PBE predicts that BaSrNb₂O₆ (space group Fm3̄m) (biaxial ε∥ = +0.5%, (001) plane) has a D(E) averaged from about 0.2 eV below to about 0.2 eV above EF of 0.241 states/eV per atom. PBE gives Mo₄AlCP₂ (space group P3̄m1) (remark: without LO-TO splitting) a highest Γ-point phonon frequency of 565 cm-1. PBEsol predicts that InAlSb2 (space group P3m1) (-1% biaxial strain in the (0001) plane) has a lattice constant a of 4.425 Å, a lattice parameter c of 7.402 Å, a density ρ of 5.097 g/cm³, a mean distance to the closest neighbouring atom of 2.701 Å, a shortest center-to-vertex distance in the Sb coordination polyhedron of 2.671 Å and a maximum distance from Sb to its first-shell neighbors of 2.818 Å. PBEsol predicts that Pb2ZrSnO6 (space group P4/mmm) has an average electron effective mass of 0.28 m₀. PBE gives CdZn3O4 (space group Cm) (+2% uniaxial strain along [100], other dimensions held) a calculated minimum vertical band gap of 0.283 eV. In the lab, CdZn3O4 (alloy, P63mc) shows a band gap of 2.46 eV (film, near-band-edge luminescence). PBEsol gives spinel nickel germanate (biaxial ε∥ = -0.8%, (001) plane) a density ρ of 6.169 g/cm³, a mean distance to the closest neighbouring atom of 1.860 Å, a shortest center-to-vertex distance in the Ge coordination polyhedron of 1.793 Å, a maximum distance from Ge to its first-shell neighbors of 1.793 Å and a relative change in the (001) interplanar spacing of 0.831 %. SevenNet-l3i5+D3(BJ) (machine-learned potential) predicts that calcite-type strontium carbonate (space group R3̄c) (-1.5% [11̄00] uniaxial strain) has an energy relative to the unstrained structure of 0.594 meV atom⁻¹ and a tension-positive uniaxial stress of -0.852 GPa. MACE-MPA-0 (machine-learned potential) gives LAO (LaAlO₃) (space group I4/mcm) a V/N of 11.2 Å^3/atom. Measurements on LaAlO3 (Pm-3m) find a volume of 11.08 Å³/atom (diffraction). PET-OMat-S+D3(BJ) (machine-learned potential) predicts that ordered W₀.₅Mo₀.₅Se₂ (space group P6̄m2) (biaxial ε∥ = +0.5%, (0001) plane) has an energy relative to the unstrained structure of 0.650 meV atom⁻¹ and an avg. in-plane stress (+ = tension) of 1.052 GPa. MACE-MPA-0 (machine-learned potential) gives ordered Sn₀.₄Ge₀.₆S (space group C2/m) a frequency of the lowest Γ-point optical mode (negative values denote imaginary frequencies) of -66.45 cm-1. AM05 gives ScInO3 (space group R3c) (at 6 GPa) a calculated minimum vertical band gap of 3.026 eV. PBE gives TaGeSi (space group I4mm) (+1% [110] uniaxial strain) a total DOS at the Fermi energy of 0.286 states/eV per atom, a Fermi velocity averaged over the Fermi surface of 7.710 10⁵ m/s, an energy relative to the unstrained structure of 1.624 meV atom⁻¹ and a tension-positive uniaxial stress of 3.419 GPa. PBE gives Pt₃Cd₃Sn₂ (space group Pmm2) (biaxial ε∥ = +3%, (001) plane) a maximum distance from Pt to its first-shell neighbors of 3.083 Å. PBE+D3(BJ) predicts that Li₂SrSnS₄ (space group I4̄2m) has a V/N of 21.9 Å^3/atom. Experimentally, Li2SrSnS4 (I-42m) has a volume of 21.94 Å³/atom (296 K, diffraction). r2SCAN predicts that PdPt₂Co₃O₆ (space group C2/m) (at 4 gigapascals) has a V/N of 10.1 Å^3/atom. LDA gives ordered W₀.₇₅Mo₀.₂₅S₂ (space group Pm) a D(E) averaged from about 0.4 eV below to about 0.4 eV above EF of 0.305 states/eV per atom.